DFT results

| Crystal | Space group | Theory | Remark | Result | measured |
|---|---|---|---|---|---|
| V2O5 | P4/n | DFT-HSE06 | - | calculated E<sub>g</sub> (direct) 2.70 eV | V2O5 (Pmmn): smallest direct gap 2.3 eV (powder, diffuse reflectance) |
| RaSiO<sub>3</sub> | Pnma | DFT-r2SCAN | - | calculated E<sub>g</sub> (direct) 4.53 eV | - |
| SnZrSi<sub>2</sub>Se<sub>6</sub> | P-31c | DFT-HSE06 | - | calculated E<sub>g</sub> (direct) 1.71 eV | - |
| nitrogen trifluoride (NF<sub>3</sub>) | P6<sub>3</sub>mc | DFT-HSE06 | - | calculated E<sub>g</sub> (direct) 9.19 eV | - |
| In<sub>4</sub>AsP<sub>3</sub> | Amm2 | DFT-HSE06 | - | calculated E<sub>g</sub> (direct) 1.11 eV | - |
| PH<sub>7</sub>ClF<sub>3</sub> | P1 | DFT-HSE06 | - | calculated E<sub>g</sub> (direct) 6.71 eV | - |
| ZnAlNOF6 | P3 | HSE06+D3 | - | calculated E<sub>g</sub> (direct) 5.08 eV; density ρ 2.97 g cm⁻³; energy relative to competing phases 28 meV atom⁻¹ | - |
| Zn2BiSb3 | P41 | DFT-HSE06 | - | calculated E<sub>g</sub> (direct) 1.19 eV | - |
| Sn<sub>5</sub>Cs<sub>2</sub>Si<sub>3</sub>B<sub>16</sub>N<sub>16</sub>F<sub>24</sub> | P1 | DFT-HSE06 | - | calculated E<sub>g</sub> (direct) 4.86 eV; density ρ 2.80 g cm⁻³ | - |
| AlBe<sub>4</sub>SbTe<sub>4</sub> | R3m | DFT-HSE06 | - | calculated E<sub>g</sub> (direct) 2.43 eV | - |
| Mg<sub>2</sub>SrSb<sub>2</sub> | P-3m1 | DFT-r2SCAN | - | calculated E<sub>g</sub> (direct) 2.12 eV | - |
| TaTiPbKO<sub>6</sub> | R3m | DFT-HSE06 | - | calculated E<sub>g</sub> (direct) 3.96 eV | - |
| Be2(BO3)(OH) | Pbca | DFT-HSE06 | - | calculated E<sub>g</sub> (direct) 7.77 eV | - |
| Zn2AuInTe4 | Pc | DFT-HSE06 | - | calculated E<sub>g</sub> (direct) 1.09 eV | - |
| Au<sub>4</sub>Tl<sub>2</sub>S<sub>3</sub> | Pmmn | DFT-HSE06 | - | calculated E<sub>g</sub> (direct) 1.68 eV | - |
| Nd<sub>2</sub>SrTe<sub>4</sub> | P2/m | DFT-HSE06 | 4f levels left out | calculated E<sub>g</sub> (direct) 1.24 eV | - |
| indium monoselenide (InSe) | P-6m2 | HSE06+D3 | - | calculated E<sub>g</sub> (direct) 1.61 eV; calculated E<sub>g</sub>^SOC 1.58 eV; density ρ 5.24 g cm⁻³; energy relative to competing phases 42 meV atom⁻¹ | InSe (phase not stated): band gap 1.32 eV (0 K), density 5560 kg/m³, or 5.56 g/cm³; InSe (rhombohedral, R3m): smallest direct gap 1.35 eV |
| BaPbSn2O6 | R3 | r2SCAN+rVV10 | - | calculated E<sub>g</sub> (direct) 2.28 eV | - |
| Cu<sub>2</sub>OF<sub>2</sub> | Fddd | DFT-HSE06 | - | calculated E<sub>g</sub> (direct) 4.14 eV; density ρ 3.86 g cm⁻³; energy relative to competing phases 19 meV atom⁻¹ | - |
| Li2Ca2Sc3Ni4Zn3Sb7 | I-4m2 | DFT-HSE06 | - | calculated E<sub>g</sub> (direct) 0.16 eV; density ρ 5.86 g cm⁻³ | - |
| Pd<sub>3</sub>Cs<sub>2</sub>Te<sub>4</sub> | Fmmm | DFT-HSE06 | - | calculated E<sub>g</sub> (direct) 1.57 eV; calculated E<sub>g</sub>^SOC 1.23 eV; density ρ 5.75 g cm⁻³; energy relative to competing phases -68 meV atom⁻¹ | - |
| NaNbO2 | P63/mmc | DFT-HSE06 | - | calculated E<sub>g</sub> (direct) 2.41 eV; calculated E<sub>g</sub>^SOC 2.29 eV | - |
| PaTlO<sub>3</sub> | Pm-3m | r2SCANh | - | calculated E<sub>g</sub> (direct) 4.22 eV; calculated E<sub>g</sub>^SOC 3.63 eV; density ρ 9.63 g cm⁻³; energy relative to competing phases -41 meV atom⁻¹ | - |
| TmKO<sub>2</sub> | P6<sub>3</sub>/mmc | DFT-HSE06 | 4f levels left out | calculated E<sub>g</sub> (direct) 5.62 eV | - |
| Bi2OSe2 | C2/m | DFT-HSE06 | - | calculated E<sub>g</sub> (direct) 1.49 eV | - |
| Sm<sub>2</sub>Hg<sub>2</sub>W<sub>3</sub>O<sub>16</sub>Se | P1 | DFT-HSE06 | 4f levels left out | calculated E<sub>g</sub> (direct) 4.13 eV; calculated E<sub>g</sub>^SOC 3.83 eV | - |
| germanium monosulfide (GeS) | Cmcm | DFT-HSE06 | - | calculated E<sub>g</sub> (direct) 0.71 eV; calculated E<sub>g</sub>^SOC 0.60 eV | GeS (Pnma): smallest direct gap 1.7 eV (single crystal, 20 K, photoreflectance), band gap 1.59 eV (single crystal, room-temperature absorption) |
| Hf<sub>2</sub>YKN<sub>4</sub> | R-3m | DFT-HSE06 | - | calculated E<sub>g</sub> (direct) 3.04 eV | - |
| tin(II) tetrafluoroborate (Sn(BF<sub>4</sub>)<sub>2</sub>) | Fm-3m | HSE06+D3 | - | calculated E<sub>g</sub> (direct) 7.43 eV; density ρ 2.63 g cm⁻³; energy relative to competing phases -11 meV atom⁻¹ | - |
| Cr<sub>2</sub>Co<sub>4</sub>O<sub>9</sub> | P321 | DFT-HSE06 | - | calculated E<sub>g</sub> (direct) 3.46 eV | - |
| VNaN<sub>2</sub> | I-42d | HSEsol | - | calculated E<sub>g</sub> (direct) 2.60 eV; density ρ 3.23 g cm⁻³; energy relative to competing phases 41 meV atom⁻¹ | - |
| double perovskite Cs2AgGaBr6 | Fm-3m | r2SCAN+rVV10 | - | calculated E<sub>g</sub> (direct) 0.43 eV | - |